{"compound": "TiMoC2", "space_group": "R-3m", "method": "r²SCAN", "heat of formation [eV per atom]": -0.6}
{"compound": "YScSi2O7", "space_group": "C2", "system": "Ga substituting for Si, 1 in 6", "method": "GGA-PBE", "a [Å]": 6.737, "b-axis lattice constant [Å]": 8.864, "unit cell dimension c [Å]": 4.795, "average of the 4 shortest interatomic distances from the doping site [Å]": 1.841, "atomic volume change ΔΩ/Ω0 [%]": 2.290}
{"compound": "sellaite (magnesium difluoride)", "measured": "band gap = 12.4 eV (reflectance)", "method": "revTPSS", "computed energy gap [eV]": 7.0}
{"compound": "CdSn5S6", "space_group": "Pm", "method": "r²SCAN+rVV10", "a [Å]": 5.956, "b-axis lattice constant [Å]": 3.999, "unit cell dimension c [Å]": 12.08}
{"compound": "Nb3Al8", "space_group": "C2/m", "method": "GGA-PBE", "DOS within ~0.4 eV of EF [states/eV per atom]": 0.426}
{"compound": "CdBiO2Br", "space_group": "P21/m", "system": "neutral Cd interstitial, 30-atom cell, from the pure elements", "method": "PET-OMat-S+D3(BJ) (machine-learned potential)", "formation energy [eV]": 1.8}
{"compound": "Co2GeSi", "space_group": "P21", "system": "neutral Si vacancy (next to 7 Co, 5 Ge and 1 Si), 32-atom cell, from the pure elements", "method": "PET-OMat-S (machine-learned potential)", "formation energy [eV]": 1.8}
{"compound": "InAlSe2", "space_group": "Cm", "system": "substitutional zinc impurity at the aluminum site (site 3 of 3), 16.7% Zn", "method": "r²SCAN+D4", "net μ_spin per cell [Bohr magnetons]": 1, "largest local spin magnetic moment μ_spin [Bohr magnetons]": 0.110}
{"compound": "(010)-oriented IrPtGeSi surface", "space_group": "P21/m", "system": "5.4 Å film", "method": "DFT-LDA", "E_vac − EF [eV]": 4.8}
{"compound": "Ta2NbTe6", "space_group": "Cm", "method": "PET-OMAD-S (machine-learned potential)", "bulk modulus K [GPa]": 43}
{"compound": "(110)-oriented RuCuAl2 surface", "space_group": "P4/mmm", "system": "4.3 Å film", "method": "GGA-PBEsol", "E_surf [J/m2]": 1.9}
{"compound": "CoAs2", "space_group": "P-1", "system": "neutral As vacancy (site 2 of 2), 36-atom cell", "method": "revPBE", "remark": "doubtful: the moment doesn't fit the electron count, so bands are partly filled on this k-mesh", "net μ_spin per cell [Bohr magnetons]": 0.625, "largest local spin magnetic moment μ_spin [Bohr magnetons]": 0.322}